{"formula": "IrCoZnGa", "sg": "#216", "xc": "MACE-MPA-0 (machine-learned potential)", "average volume per atom [Å³/atom]": 13}
{"formula": "Na2AlInH8", "sg": "#38", "xc": "r2SCAN+D3(BJ)-ATM", "mean electronic dielectric constant ε_∞": 2.885, "direction-averaged n(0)": 1.699}
{"formula": "V2CGe", "sg": "#160", "xc": "r2SCAN", "average volume per atom [Å³/atom]": 12}
{"formula": "BaAu3Si", "sg": "#160", "xc": "BEEF-vdW", "formation energy per atom [eV atom⁻¹]": -0.6}
{"formula": "CsVBr6", "sg": "#12", "case": "at the lattice parameters of CsVCl6", "xc": "r2SCAN", "computed E_g (direct) [eV]": 0.362}
{"formula": "KRbCdFCl3", "sg": "#44", "xc": "r2SCAN", "formation energy per atom [eV atom⁻¹]": -2.1}
{"formula": "SrS4", "sg": "P2/m", "xc": "HSE06", "remark": "doubtful: it relaxed to a cell whose proportions differ from the given one's by over 8%", "bulk modulus B [GPa]": 17}
{"formula": "MnCo2Al", "sg": "Fm-3m", "xc": "LDA", "electronic DOS in a window of about ±0.2 eV centered on the Fermi energy [states/eV per atom]": 0.515, "average band velocity magnitude at E_F [10⁵ m/s]": 1.645, "DOS spin polarization near E_F [%]": 76.72, "largest atomic spin magnetic moment [Bohr magnetons]": 2.789}
{"formula": "Na3LiCl4", "sg": "Imm2", "xc": "r2SCAN", "average volume per atom [Å³/atom]": 25}
{"formula": "Li2PbGeS3Se", "sg": "Cm", "case": "+2% biaxial strain in the (010) plane", "xc": "r2SCAN", "average volume per atom [Å³/atom]": 22}
{"formula": "V2SiMoC4", "sg": "P3m1", "xc": "PBEsol", "average volume per atom [Å³/atom]": 11}
{"formula": "Sr2YAgSe4", "sg": "#10", "case": "under 2 GPa", "xc": "DD-PBE0", "computed band-gap energy [eV]": 1.7}
{"formula": "ordered Sc0.25Al0.75N", "sg": "#156", "case": "(0001)-plane biaxial strain: -3%, cell clamped out of plane", "xc": "DD-r2SCANH", "computed band-gap energy [eV]": 4.7}
{"formula": "B1 zirconium nitride", "xc": "PET-MAD-S 1.6 (machine-learned potential)", "average volume per atom [Å³/atom]": 12, "lab value": "volume = 11.99 Å³/atom (diffraction)"}
{"formula": "MgCd4Se2Te3", "sg": "#160", "case": "under 4 GPa", "xc": "HSE06", "lowest zone-centre optic mode frequency (negative when imaginary) [1/cm]": 18.86}
{"formula": "CdAt2", "sg": "#166", "case": "under 0.5 GPa", "xc": "PET-MAD-S 1.6+D3(BJ) (machine-learned potential)", "lowest zone-centre optic mode frequency (negative when imaginary) [1/cm]": 41.61}
{"formula": "WPt5Al4", "sg": "#123", "xc": "LAK", "remark": "doubtful: it includes the strain energy of another functional's geometry", "formation energy per atom [eV atom⁻¹]": -0.7}
{"formula": "SnZnSe2", "sg": "#8", "xc": "DSH", "computed band-gap energy [eV]": 1.8}
{"formula": "NaLi2N", "sg": "#119", "xc": "WC", "bulk modulus B [GPa]": 35}
{"formula": "Ir2InGe", "sg": "#123", "xc": "r2SCAN", "average volume per atom [Å³/atom]": 16}
{"formula": "Zn2YSi2", "sg": "P4/mmm", "xc": "HSE12", "average volume per atom [Å³/atom]": 18}
{"formula": "CdSiN2", "sg": "#122", "case": "+1.2% isotropic strain within the (001) plane", "xc": "SOGGA", "low-frequency dielectric constant": 12}
{"formula": "Au2Al2S3Se", "sg": "#5", "xc": "M06-SX", "computed E_g (direct) [eV]": 3.365}
{"formula": "aluminum niobate", "sg": "#216", "xc": "vdW-DF3-opt1", "remark": "without LO-TO splitting", "maximum zone-center phonon frequency (no LO-TO splitting) [1/cm]": 1027}
{"formula": "Mn3ZnS2Te2", "sg": "#6", "xc": "r2SCAN", "average volume per atom [Å³/atom]": 25}
{"formula": "In8P5Sb3", "sg": "Pm", "xc": "r2SCAN", "average volume per atom [Å³/atom]": 29}
{"formula": "Ti2Rh", "sg": "#139", "xc": "r2SCAN", "D_calc [g/cm3]": 7.232, "mean nearest-neighbor separation [Å]": 2.676, "lattice parameter a [Å]": 3.049, "unit cell dimension c [Å]": 9.810, "average distance from the Rh site to its 12 nearest neighbors [Å]": 2.801, "lab value": "a = 3.078, c = 9.882 Å (MoSi2 type); Ti2Rh (phase not stated): density = 6.76 g/cm³"}
{"formula": "rock-salt NbC", "sg": "Fm-3m", "case": "+2% biaxial strain in the (110) plane, other dimensions held", "xc": "r2SCAN+D3(BJ)", "electronic DOS in a window of about ±0.2 eV centered on the Fermi energy [states/eV per atom]": 0.365, "average band velocity magnitude at E_F [10⁵ m/s]": 8.156, "directionally averaged bare plasma frequency [eV]": 7.476, "orientation-averaged ρλ product [10⁻¹⁶ Ω m²]": 7.312, "E_strain [meV per atom]": 20.31, "half-trace of the in-plane stress tensor (compression negative) [GPa]": 13.90}
{"formula": "BaZn2InSn", "sg": "#119", "case": "at the lattice parameters of BaAu2InSn", "xc": "HSE06", "computed band-gap energy [eV]": 0.0}
{"formula": "Au2SnInSb", "sg": "#156", "xc": "PBEsol", "ρ(300 K) [μΩ cm]": 24}
{"formula": "ZrWSi", "sg": "#62", "xc": "PBEsol", "average volume per atom [Å³/atom]": 17}
{"formula": "Ca2CdAsSb", "sg": "#36", "xc": "LDA", "hole conductivity effective mass (directional harmonic mean) [m_e]": 0.287}